Task: estimate the r²SCAN+D3(BJ) result for Ti₂MgSrO₆ [Fm3̄m, cubic] (remark: doubtful).
Answer: hole mass (harmonic mean over directions) 1.261 m_e

Task: estimate the mBJ result for Sc2InYN4 [P4mm].
Answer: hole mass (harmonic mean over directions) 0.466 m_e

Task: estimate the HSE12s result for In₂AgLiSeS₃ [P1, triclinic].
Answer: hole mass (harmonic mean over directions) 0.541 m_e, shear modulus (Hill average) 17.42 GPa, Young's modulus (Hill average) 46.28 GPa, highest zone-centre vibration of the computed cell 341.6 cm⁻¹, energy of mixing from LiAgIn2S4 and LiAgIn2Se4 in the I-4 structure 2.688 meV/atom and Poisson's ratio (Hill average) 0.329

Task: estimate the r²SCAN+D3(BJ)-ATM result for SnGeS₄ [Pc, monoclinic].
Answer: hole mass (harmonic mean over directions) 0.794 m_e and highest zone-centre vibration of the computed cell 413.0 cm⁻¹

Task: estimate the PBEsol result for FrTlInCl3 [Cmmm].
Answer: hole mass (harmonic mean over directions) 0.597 m_e and highest zone-centre vibration of the computed cell 150.5 cm⁻¹

Q: What does AM05 give for TaCsTeO₆ [P312, trigonal]?
A: The hole mass (harmonic mean over directions) is 1.905 m_e.

Task: estimate the r2SCAN result for InCaICl₂ [Cmc2₁, orthorhombic].
Answer: hole mass (harmonic mean over directions) 2.787 m_e, highest zone-centre vibration of the computed cell 228.5 cm⁻¹ and energy of mixing from CaInCl3 and CaInI3 in the Cmcm structure 4.876 meV/atom

Q: What does r²SCAN+rVV10 give for Zn₃Cd₃Te₅Se [Cm, monoclinic]?
A: The hole mass (harmonic mean over directions) is 0.463 m_e.

Task: estimate the rVV10 result for MgSbO₂F [P2₁/m, monoclinic].
Answer: hole mass (harmonic mean over directions) 1.778 m_e, shear modulus (Hill average) 32.38 GPa, Young's modulus (Hill average) 82.49 GPa and Poisson's ratio (Hill average) 0.274

Q: What does r2SCAN give for Mg4Hg2Se2TeS3 [C2]?
A: The hole mass (harmonic mean over directions) is 0.493 m_e, the shear modulus (Hill average) is 16.23 GPa, the Young's modulus (Hill average) is 44.05 GPa, the Poisson's ratio (Hill average) is 0.357 and the longitudinal speed of sound in a polycrystal is 3.985 km/s.

Q: What does LDA give for YTaO₄ (yttrium orthotantalate) [I4̄m2, tetragonal]?
A: The hole mass (harmonic mean over directions) is 2.878 m_e, the shear modulus (Hill average) is 29.62 GPa, the Young's modulus (Hill average) is 84.27 GPa, the elastic constant C11 is 370.9 GPa and the elastic constant C12 is 99.05 GPa.
When YTaO4 (P2/c) is measured, the Young's modulus is 182 GPa (film, nanoindentation).

Q: What does PBEsol give for Mg2AlNO2 [Cmc21] (remark: doubtful)?
A: The hole mass (harmonic mean over directions) is 4.726 m_e.

Task: estimate the r2SCAN result for SrHfF6 [R-3m] (remark: doubtful).
Answer: hole mass (harmonic mean over directions) 2.931 m_e

Q: What does TASK give for Mg₃BN₃ (magnesium boronitride) [P4/mmm, tetragonal] (remark: doubtful)?
A: The hole mass (harmonic mean over directions) is 1.021 m_e.

Task: estimate the GAM result for InGaAl2Sb4 [Cm].
Answer: hole mass (harmonic mean over directions) 0.093 m_e

Q: What does PBEsol give for GaAlInAs₂P [Cm, monoclinic]?
A: The hole mass (harmonic mean over directions) is 0.131 m_e, the shear modulus (Hill average) is 36.83 GPa, the Young's modulus (Hill average) is 93.67 GPa, the highest zone-centre vibration of the computed cell is 374.0 cm⁻¹, the energy of mixing from InAl2As2P and InGa2As2P in the P3m1 structure is 2.043 meV/atom and the Poisson's ratio (Hill average) is 0.272.

Task: estimate the vdW-DF2 result for Ge₅S₂Se₃ [I4/mmm, tetragonal].
Answer: hole mass (harmonic mean over directions) 0.119 m_e

Q: What does PBEsol give for Sr₄SeTe₃ [Cmmm, orthorhombic]?
A: The hole mass (harmonic mean over directions) is 0.366 m_e, the shear modulus (Hill average) is 23.34 GPa, the Young's modulus (Hill average) is 58.05 GPa, the Poisson's ratio (Hill average) is 0.243 and the longitudinal speed of sound in a polycrystal is 3.749 km/s.

Q: What does r²SCAN+rVV10 give for Tl₂SeSO₅ [P1, triclinic]?
A: The hole mass (harmonic mean over directions) is 1.318 m_e.

Task: estimate the r2SCAN result for Mg₂CdSe₂Te [Cmc2₁, orthorhombic].
Answer: hole mass (harmonic mean over directions) 0.545 m_e

Task: estimate the PBEsol result for AgSrPO₄ [I4̄, tetragonal].
Answer: hole mass (harmonic mean over directions) 6.233 m_e, elastic constant C11 81.60 GPa, elastic constant C12 60.57 GPa, elastic constant C13 52.28 GPa and elastic constant C33 48.68 GPa

Task: estimate the PBEsol result for Pb₇STe₆ [R3̄m, rhombohedral].
Answer: hole mass (harmonic mean over directions) 0.111 m_e, shear modulus (Hill average) 27.44 GPa, Young's modulus (Hill average) 68.80 GPa, elastic constant C11 81.79 GPa and elastic constant C12 22.27 GPa

Task: estimate the rVV10 result for Lu₂H₂ClI₃ [P3m1, trigonal].
Answer: hole mass (harmonic mean over directions) 1.123 m_e, shear modulus (Hill average) 17.06 GPa, Young's modulus (Hill average) 43.28 GPa, elastic constant C11 92.06 GPa and elastic constant C12 26.81 GPa

Q: What does rev-vdW-DF2 give for MgGeO₃ (magnesium metagermanate) [P2₁/m, monoclinic]?
A: The hole mass (harmonic mean over directions) is 3.704 m_e, the shear modulus (Hill average) is 28.24 GPa, the Young's modulus (Hill average) is 73.31 GPa and the Poisson's ratio (Hill average) is 0.298.

Task: estimate the PBEsol result for Cd₂MgCaO₄ [Cmmm, orthorhombic] (remark: doubtful).
Answer: hole mass (harmonic mean over directions) 0.700 m_e

Task: estimate the r²SCAN+D3(BJ) result for Ca₃SrSiGeO₈ [C2, monoclinic] (remark: doubtful).
Answer: hole mass (harmonic mean over directions) 1.882 m_e

Q: What does AK13 give for Bi₂Ag₂S₃Se [C2, monoclinic] (remark: doubtful)?
A: The hole mass (harmonic mean over directions) is 1.188 m_e.

Q: What does SG4 give for TaBiSrBaO₆ [R3, rhombohedral] (remark: doubtful)?
A: The hole mass (harmonic mean over directions) is 0.540 m_e.

Task: estimate the r2SCAN result for AuSc₃O₆ [P1̄, triclinic].
Answer: hole mass (harmonic mean over directions) 1.761 m_e

Q: What does MS-PBEl give for Ga₅InP₆ [R3, rhombohedral]?
A: The hole mass (harmonic mean over directions) is 0.265 m_e.

Task: estimate the TASK result for K2YScTe4 [P2/m].
Answer: hole mass (harmonic mean over directions) 0.391 m_e

Task: estimate the r2SCAN result for In₂NaKI₄ [P2/m, monoclinic].
Answer: hole mass (harmonic mean over directions) 0.802 m_e